DFT-HSE06 run on CoFeO2(OH)2 in C2/m finished: calculated least direct gap = 2.68 eV
PBE0 run on fluorite CaF2 finished: calculated least direct gap = 10.40 eV, density = 3.18 g/cm³, energy above competing phases = -1396 meV/atom; vs experiment: smallest direct gap 12.1 eV (far-UV reflectance), density 3.18 g/cm³ (natural)